MACE-MPA-0 (machine-learned potential) run on orthorhombic Na₂LiZr₃Rh₃Sn₃ [Imm2, no. 44] finished: V/N = 18 A^3/atom
r2SCAN+rVV10 run on In2SnPb [I-4m2], +1% uniaxial strain along [010] finished: V/N = 27 A^3/atom
HSE12s run on monoclinic intermetallic Au₂Ag₃ [C2/m, no. 12] finished: V/N = 18 A^3/atom
SOGGA run on hexagonal Zr₃IrZnNiAl₃ [P6̄, no. 174] finished: V/N = 16 A^3/atom
DFT (PBEsol) run on orthorhombic intermetallic Co₄Ni [Immm, no. 71], +1.2% biaxial strain in the (100) plane finished: V/N = 11 A^3/atom
BLYP run on monoclinic intermetallic Mg₆IrRh₂Cu₃ [C2/m, no. 12], at 12 GPa finished: V/N = 14 A^3/atom
r2SCAN meta-GGA run on HfNb2O7 [Pa-3], at 6 GPa finished: V/N = 16 A^3/atom
r2SCAN+SOC run on orthorhombic intermetallic PdNi₂AgSn₂ [Cmmm, no. 65], +2.4% biaxial strain in the (100) plane finished: V/N = 18 A^3/atom
DFT (PBEsol) run on orthorhombic CsSnBr3 [Pnma] finished: V/N = 36 A^3/atom
SOGGA run on AgPt [P4/nmm] finished: V/N = 15 A^3/atom
DFT-LDA run on monoclinic K₂H₂Se [C2/c, no. 15] finished: V/N = 21 A^3/atom
DFT (PBEsol) run on tetragonal Na₂SrSiO₄ [I4̄2m, no. 121] finished: V/N = 13 A^3/atom
DFT-LDA run on tetragonal titanium silicide (TiSi) [P4/mmm, no. 123] finished: V/N = 14 A^3/atom
DFT-LDA run on α-quartz GeO₂ [P3₁21, no. 152], -3% biaxial strain in the (0001) plane finished: V/N = 12 A^3/atom; vs expt.: unstrained GeO2 (P3121): volume = 13.54 Å³/atom (298 K, diffraction)
DFT-LDA run on orthorhombic Ge₇C [Amm2, no. 38], -1.6% biaxial strain in the (001) plane finished: V/N = 19 A^3/atom
PET-OMAD-S (machine-learned potential) run on orthorhombic potassium lithium selenide (KLiSe) [Pnma, no. 62] finished: V/N = 23 A^3/atom; vs expt.: KLiSe (P4/nmm): volume = 24.62 Å³/atom (diffraction)
GAM run on tetragonal intermetallic SrAgZnGa₂ [I4̄m2, no. 119] finished: V/N = 23 A^3/atom
DFT-LDA run on Sc2GaP [Cmcm] finished: V/N = 18 A^3/atom
PET-MAD-S 1.6 (machine-learned potential) run on rhombohedral Al₄C₃ [R3̄m, no. 166] finished: V/N = 12 A^3/atom; vs expt.: volume = 11.42 Å³/atom (diffraction)
r2SCAN meta-GGA run on TaRu3 [I4/mmm] finished: V/N = 15 A^3/atom
MACE-MPA-0 (machine-learned potential) run on Ba3Sr [Pm-3m] finished: V/N = 61 A^3/atom
MACE-MPA-0 (machine-learned potential) run on tetragonal Lu₄CNO₂ [I4/mmm, no. 139] finished: V/N = 14 A^3/atom
r2SCAN meta-GGA run on tetragonal Sn₂Si₃C₄Ge [I4̄m2, no. 119] finished: V/N = 14 A^3/atom
PET-OMAD-S (machine-learned potential) run on rhombohedral InAl₃Sb₂As₂ [R3m, no. 160] finished: V/N = 27 A^3/atom
HSE06 hybrid DFT run on tetragonal ZrNbGe₂Sb₂ [P4mm, no. 99] finished: V/N = 20 A^3/atom
HSE06 hybrid DFT run on L12 TaIr₃ [Pm3̄m, no. 221], at 4 GPa finished: V/N = 14 A^3/atom; vs expt.: TaIr3 (Pm-3m) at ambient pressure: volume = 14.67 Å³/atom (diffraction)
r2SCAN meta-GGA run on BaSrCa2O2Se2 [P3m1] finished: V/N = 26 A^3/atom
r2SCAN meta-GGA run on orthorhombic intermetallic TaPt₂ [Immm, no. 71], at 3 GPa finished: V/N = 16 A^3/atom; vs expt.: TaPt2 (Cmcm) at ambient pressure: volume = 15.90 Å³/atom (diffraction)
HISS run on IrSi2 [Fm-3m] finished: V/N = 15 A^3/atom
MACE-MPA-0 (machine-learned potential) run on tetragonal intermetallic Ti₃Ni [P4/mmm, no. 123] finished: V/N = 15 A^3/atom
DFT (PBEsol) run on tetragonal Pt₂Ni₂GeSi [P4mm, no. 99] finished: V/N = 13 A^3/atom
r2SCAN+D3(BJ) run on orthorhombic BaSrCa₂Zn₂Te₆ [Amm2, no. 38] finished: V/N = 32 A^3/atom